Compound; Symmetry; System; Functional; Remark; E_vac − E_VBM [eV]; observed
Al2MoO6; P4_2/mnm; (100) slab, 4.5 Å slab; r²SCAN; -; 7.73; -
orthorhombic GdVO3; -; (100) slab, 8.4 Å slab; r²SCAN; not the ground state; 3.32; -
CdZn3S2Se2; Cm; (010) surface, 4.0 Å film; SOGGA; -; 5.88; -
AuSnSb2; I-42d; (110) slab, 9.0 Å slab; TASK; -; 4.46; -
Cu2CdGeS4; I-42m; (100) surface, 10.9 Å film; HSE; -; 6.56; -
PbFAt; -; germanium-on-lead substitution in a sheet, substituted fraction x = 1/8; GGA-PBEsol; doubtful; 5.72; -
SrSnO3 (strontium stannate); R-3c; (11-20) slab, 11.5 Å slab; HISS; -; 7.83; SrSnO3 (Pnma): ionisation energy = 7.923 eV (film, 11 nm, in situ UPS)
InAlPAs; Cm; (010) slab, 8.2 Å slab; GGA-PBEsol; -; 5.34; -